{"compound": "corundum-type V2O3", "space_group": "R-3c", "method": "optB86b-vdW", "lattice constant a [Å]": 4.848, "lattice constant c [Å]": 14.232, "experiment": "a = 4.952, c = 14.003 Å (corundum, single crystal, metallic phase)"}
{"compound": "rock-salt ThC", "space_group": "Fm-3m", "method": "MS2", "lattice constant a [Å]": 5.309, "experiment": "a = 5.346 Å (fcc)"}
{"compound": "gillespite I (BaFeSi4O10)", "method": "r2SCANh", "lattice constant a [Å]": 7.524, "lattice constant c [Å]": 16.165, "experiment": "a = 7.495, c = 16.05 Å (gillespite, X-ray diffraction)"}
{"compound": "Magnéli phase W10O29", "method": "BLYP", "lattice constant a [Å]": 12.276, "lattice constant b [Å]": 3.833, "lattice constant c [Å]": 24.108, "cell angle β [degrees]": 94.31, "experiment": "a = 12.08, b = 3.782, c = 23.62 Å (polycrystal, powder X-ray diffraction, on the paper's own axes)"}
{"compound": "alpha-Al2O3", "space_group": "R-3c", "method": "r2SCAN+D3", "lattice constant a [Å]": 4.746, "lattice constant c [Å]": 12.957, "experiment": "a = 4.758, c = 12.991 Å (sapphire, 298 K)"}
{"compound": "CsCuS6", "space_group": "P-1", "method": "HSEsol", "lattice constant a [Å]": 7.174, "lattice constant b [Å]": 10.761, "lattice constant c [Å]": 11.113, "cell angle α [degrees]": 74.85, "cell angle β [degrees]": 85.58, "cell angle γ [degrees]": 78.16}
{"compound": "Li3N", "space_group": "P6/mmm", "method": "BEEF-vdW", "lattice constant a [Å]": 3.650, "lattice constant c [Å]": 3.882, "experiment": "a = 3.658 Å (hexagonal)"}
{"compound": "α-Mn2O3", "space_group": "Pbca", "method": "BEEF-vdW", "lattice constant a [Å]": 9.508, "lattice constant b [Å]": 9.582, "lattice constant c [Å]": 9.518, "experiment": "a = 9.408, b = 9.449, c = 9.374 Å (2 K, neutron powder diffraction, on the paper's own axes)"}
{"compound": "CsCl-type CsI", "space_group": "Pm-3m", "method": "DFT (LDA)", "lattice constant a [Å]": 4.402, "experiment": "a = 4.567 Å (293 K, X-ray powder diffraction)"}
{"compound": "Heusler Rh2CuSn", "space_group": "Fm-3m", "method": "PBE+D3", "lattice constant a [Å]": 6.142, "experiment": "a = 6.146 Å (Heusler)"}
{"compound": "B19 TiPd", "space_group": "Pmma", "method": "vdW-DF3-opt2", "lattice constant a [Å]": 4.555, "lattice constant b [Å]": 2.772, "lattice constant c [Å]": 4.859, "experiment": "a = 4.55 Å (powder, X-ray diffraction, on the paper's own axes)"}
{"compound": "MnWO4", "space_group": "P2/c", "method": "DFT-r2SCAN", "lattice constant a [Å]": 4.776, "lattice constant b [Å]": 5.747, "lattice constant c [Å]": 4.984, "cell angle β [degrees]": 91.07, "experiment": "a = 4.83, b = 5.76, c = 4.994 Å (X-ray diffraction, on the paper's own axes)"}